{"formula": "Cu2SSe", "sg": "P3m1", "case": "-0.5% uniaxial strain along [11-20]", "xc": "rev-vdW-DF2", "mean ε_trans [%]": 0.178}
{"formula": "ilmenite TiFeO3", "sg": "R-3", "experiment": "ordered moment 4 μB (for Fe, approximate, neutron diffraction)", "xc": "PBE+U", "largest on-site spin moment [μ_B]": 3.591}
{"formula": "MnFePd6", "sg": "Fm-3m", "case": "on the lattice of MnFeNi6", "xc": "GGA-PBEsol", "mean nearest-neighbour distance [Å]": 2.475, "average Pd-site bond length (12 nearest neighbors) [Å]": 2.475}
{"formula": "trigonal Ti2Si3C5", "sg": "P3m1", "case": "+1% uniaxial deformation along [0001]", "xc": "HSE", "computed band-gap energy [eV]": 1.9}
{"formula": "Gd3Au6Ga2", "sg": "Im-3m", "xc": "PBE+U", "largest on-site spin moment [μ_B]": 6.990}
{"formula": "Ag9InSnSb", "sg": "P4mm", "case": "+2.4% uniaxial strain along [110]", "xc": "SevenNet-l3i5 (machine-learned potential)", "atomic volume [Å^3/atom]": 20}
{"formula": "rhombohedral SbBN2", "sg": "R3m", "xc": "GGA-PBEsol", "atomic volume [Å^3/atom]": 11}
{"formula": "tetragonal Sn2NbHfO8", "sg": "P-4m2", "xc": "GGA-PBE", "theoretical density [g/cm^3]": 7.573, "mean nearest-neighbour distance [Å]": 2.047, "a-axis lattice constant [Å]": 3.591, "lattice parameter c [Å]": 10.83, "average Sn-site bond length (4 nearest neighbors) [Å]": 2.079}
{"formula": "trigonal Zn5MgO6", "sg": "P3m1", "case": "(0001) in-plane biaxial strain of +1%", "xc": "GGA-PBEsol", "remark": "doubtful: the differences between the cells may be largely numerical noise or rounding", "effective mass of electrons [m_0]": 0.17}
{"formula": "hexagonal GeSi3", "sg": "P-6m2", "case": "under biaxial strain of +1.5% in the (11-20) plane, other dimensions fixed", "xc": "HSE", "computed band-gap energy [eV]": 0.9}
{"formula": "TaWS3Se", "sg": "P3m1", "xc": "PBE+D3(BJ)", "a-axis lattice constant [Å]": 3.260, "lattice parameter c [Å]": 12.18, "theoretical density [g/cm^3]": 8.003, "mean nearest-neighbour distance [Å]": 2.458}
{"formula": "orthorhombic AlInPSb", "sg": "Pmm2", "xc": "r²SCAN", "computed minimum direct energy gap [eV]": 0.615}
{"formula": "orthorhombic SnSiO4", "sg": "Cmmm", "xc": "LDA (VWN)", "computed minimum direct energy gap [eV]": 2.060}
{"formula": "Hf2TiCN2", "sg": "Imm2", "case": "+0.75% biaxial strain in the (001) plane", "xc": "SevenNet-0 (machine-learned potential)", "atomic volume [Å^3/atom]": 11}
{"formula": "zinc-blende ZnS", "sg": "F-43m", "case": "+0.75% biaxial strain in the (110) plane", "experiment": "unstrained ZnS (F-43m): volume 19.84 Å³/atom (diffraction)", "xc": "PBEsol+D3(BJ)", "atomic volume [Å^3/atom]": 19}
{"formula": "Al", "case": "under biaxial strain of -3.6% in the (110) plane, other dimensions fixed", "xc": "SevenNet-0 (machine-learned potential)", "strain-induced change in total energy [meV/atom]": 26.86, "mean in-plane normal stress in the tension-positive convention [GPa]": -7.961}
{"formula": "wurtzite GaAs", "sg": "P63mc", "experiment": "GaAs (F-43m): shear modulus 46.6 GPa, Young's modulus 116 GPa, longitudinal speed of sound 5150 m/s; GaAs (sphalerite, F-43m): Poisson's ratio 0.29; GaAs (zinc blende, F-43m): microindentation hardness 721 kgf/mm² (20 g load, PMT-3 microhardness tester)", "xc": "GFN1-xTB (tight binding)", "arithmetic mean of the Voigt and Reuss shear moduli [GPa]": 29.91, "Hill-averaged Young's modulus [GPa]": 76.14, "total energy per atom referenced to the zinc-blende (B3) structure [meV/atom]": 4.90, "Hill-averaged Poisson ratio": 0.273, "hardness (Vickers, empirical estimate) [GPa]": 4.516, "longitudinal acoustic velocity (polycrystalline average) [km/s]": 4.381}
{"formula": "rhombohedral Al2TeSe", "sg": "R3m", "xc": "PBE+D3(BJ)", "hole effective mass (harmonic mean over directions) [m_0]": 0.330, "arithmetic mean of the Voigt and Reuss shear moduli [GPa]": 17.17, "Hill-averaged Young's modulus [GPa]": 42.81, "elastic constant C11 [GPa]": 80.79, "elastic constant C12 [GPa]": 20.88}
{"formula": "hexagonal Pb6Se5Te", "sg": "P-6m2", "xc": "LDA", "E_f [eV atom⁻¹]": -0.4}
{"formula": "orthorhombic V2TiHfO8", "sg": "Cmm2", "case": "under biaxial strain of +2% in the (010) plane, other dimensions fixed", "xc": "GGA-PBEsol", "net magnetic moment μ [Bohr magnetons per atom]": 0.2}
{"formula": "hexagonal LiY6Ca", "sg": "P-6m2", "xc": "PET-OMAD-S (machine-learned potential)", "arithmetic mean of the Voigt and Reuss shear moduli [GPa]": 15.13, "Hill-averaged Young's modulus [GPa]": 38.89, "elastic constant C11 [GPa]": 51.36, "elastic constant C12 [GPa]": 22.31, "elastic constant C13 [GPa]": 16.47, "elastic constant C33 [GPa]": 58.49}
{"formula": "tetragonal AlInSc3N5", "sg": "I4mm", "case": "(110) in-plane biaxial strain of +1%", "xc": "GGA-PBE", "computed band-gap energy [eV]": 0.3}
{"formula": "trigonal Sn2CuAu", "sg": "P-3m1", "case": "+3.6% uniaxial deformation along [0001]", "experiment": "unstrained Sn2CuAu (P-3m1): a = 4.26, c = 5.269 Å (single crystal, X-ray diffraction)", "xc": "GGA-PBEsol", "a-axis lattice constant [Å]": 4.180, "lattice parameter c [Å]": 5.426, "theoretical density [g/cm^3]": 10.07, "mean nearest-neighbour distance [Å]": 2.711, "shortest bond length from Cu to its first coordination sphere [Å]": 2.710}
{"formula": "orthorhombic NiPtCoFe", "sg": "Pmmm", "xc": "EAM (force field)", "atomic volume [Å^3/atom]": 12}
{"formula": "monoclinic TaAlO4", "sg": "P2/c", "xc": "GGA-PBE", "remark": "doubtful: it includes the strain energy of another functional's geometry", "E_f [eV atom⁻¹]": -3.0}
{"formula": "hexagonal ZnHgSe2", "sg": "P63mc", "xc": "GGA-PBE", "remark": "without LO-TO splitting", "highest optical phonon frequency at Γ [cm^-1]": 212}
{"formula": "HfSSe", "case": "nanosheet, under an in-plane biaxial strain of +1%", "xc": "r²SCAN+rVV10", "valence band maximum below the vacuum level [eV]": 6.2}
{"formula": "MnBi", "sg": "P63/mmc", "case": "spins ferromagnetic", "experiment": "MnBi (P63/mmc): formation enthalpy -19.7 kJ/mol", "xc": "RPBE", "remark": "doubtful: it includes the strain energy of another functional's geometry", "E_f [eV atom⁻¹]": 0.1}
{"formula": "hexagonal Au2Sr", "sg": "P6/mmm", "case": "under biaxial strain of -1.5% in the (0001) plane, other dimensions fixed", "xc": "PET-OMAD-S (machine-learned potential)", "remark": "without LO-TO splitting", "highest optical phonon frequency at Γ [cm^-1]": 145}
{"formula": "BaLaCo2O6", "sg": "P4/mmm", "case": "spins ferromagnetic", "experiment": "BaLaCo2O6 (P4/mmm): a = 3.9, c = 7.716 Å (X-ray powder diffraction)", "xc": "GGA-PBEsol", "a-axis lattice constant [Å]": 3.861, "lattice parameter c [Å]": 7.574, "theoretical density [g/cm^3]": 7.209, "mean nearest-neighbour distance [Å]": 2.064}
{"formula": "rhombohedral TiSeTe", "sg": "R3m", "case": "at the lattice parameters of MoSeTe", "xc": "rev-vdW-DF2", "DOS within ~0.2 eV of EF [states/eV per atom]": 0.807, "average Fermi velocity [10⁵ m/s]": 2.553}
{"formula": "monoclinic CrNaO2", "sg": "C2/m", "case": "+3% uniaxial deformation along [001]", "xc": "HSE", "net magnetic moment μ [Bohr magnetons per atom]": 0.0}